DFT results

According to MGGAC, Mg2CdC3N6 in C2/m has a mean electron effective mass of 0.89 m_e.
According to DFT-PBEsol, Cd2HgS3 in Imm2 (remark: without LO-TO splitting) has a highest zone-center phonon frequency of 291 cm-1.
According to PET-OMat-S (machine-learned potential), LaCoNiP2 in I-4m2 (+2% biaxial strain in the (001) plane, other dimensions held) has an energy relative to the unstrained cell of 10.18 meV/atom and a mean in-plane stress, positive in tension of 4.817 GPa.
At the B1WC level, 3R-AgAlO2 (+2.4% (10-10) biaxial strain, out-of-plane dimension fixed) shows a calculated smallest direct gap of 4.154 eV, an energy relative to the unstrained cell of 17.22 meV/atom and a mean in-plane stress, positive in tension of 10.46 GPa.
At the DFT-r2SCAN level, MgGa2O4 in Cmcm (same cell size and shape as MgAl2O4) shows a mean distance to the nearest neighbour of 1.915 Å and a mean distance from the Ga site to its 6 nearest neighbours of 1.943 Å.
At the DFT-r2SCAN level, perovskite GdScO3 (-3% axial strain in the [001] direction) shows a net magnetic moment of 1.40 μB/atom.
At the DFT-PBEsol level, CaMgZn2Al in I-4m2 (+1.5% biaxial strain parallel to (001)) (remark: without LO-TO splitting) shows a highest zone-center phonon frequency of 266 cm-1.
At the DFT-HSE06 level, Cs2PoCl6 in Fm-3m shows a calculated band gap of 4.14 eV.
At the DFT-r2SCAN level, GaBP2 in P-4m2 (-0.8% uniaxial strain along [100]) shows an energy relative to the unstrained cell of 0.729 meV/atom and a uniaxial stress, positive in tension of -1.829 GPa.
According to DFT-PBEsol, Mo3Ta2NbC6 in P-3m1 (remark: without LO-TO splitting) has a highest zone-center phonon frequency of 680 cm-1.
According to DFT-r2SCAN, SrCaAuBi in F-43m has a hole mass (harmonic mean over directions) of 0.126 m_e.
At the PET-OMat-S (machine-learned potential) level, In7NAs6 in R3m shows a formation energy of -0.10 eV/atom.
According to DFT-r2SCAN, TiNiIrSn in I-4m2 has a largest spin moment on one atom of 0.615 μB.
According to vdW-DF3-opt1, rock-salt GaN in Fm-3m has a volume of 9.5 Å³/atom. In experiments on GaN (P63mc), the volume is 11.52 Å³/atom (diffraction).
According to DFT-HSE06, Ca3Ag2Ga in P4/mmm has a volume of 25.9 Å³/atom.
At the MACE-MPA-0 (machine-learned potential) level, Sr6ZrO8 in Fm-3m shows a longitudinal speed of sound in a polycrystal of 5.666 km/s, a transverse speed of sound in a polycrystal of 3.360 km/s and an elastic Debye temperature of 424.2 K.
At the DFT-r2SCAN level, Zr3N2 in R-3m (+2.4% axial strain in the [1-100] direction) shows a density of states within about 0.2 eV of the Fermi level of 0.425 states/eV per atom, an energy relative to the unstrained cell of 7.999 meV/atom and a uniaxial stress, positive in tension of 7.358 GPa.
At the HSEsol level, Na3O4F in I4/mmm shows a lowest optical phonon at the zone centre (negative if imaginary) of -83.12 cm⁻¹.
According to mBJ, NaCuC2 in P4/mmm has a hole mass (harmonic mean over directions) of 1.832 m_e.
According to DFT-r2SCAN, PtAgCu2 in Cmmm has a formation energy of -0.08 eV/atom.
At the DFT-HSE06 level, scheelite LaNbO4 shows a calculated band gap of 5.89 eV. Measurements on LaNbO4 (monoclinic fergusonite, C2/c) find a band gap of 4.35 eV (powder, UV-vis diffuse reflectance).
According to DFT-r2SCAN, CdInPSe in R3m (remark: without LO-TO splitting) has a highest zone-center phonon frequency of 302 cm-1.
According to DFT (LDA), LaAlTe2 in Pm (-2.4% axial strain in the [001] direction) has a lowest optical phonon at the zone centre (negative if imaginary) of 77.19 cm⁻¹.
At the DFT-r2SCAN level, GaInSb2Te6 in Imm2 (remark: without LO-TO splitting) shows a highest zone-center phonon frequency of 139 cm-1.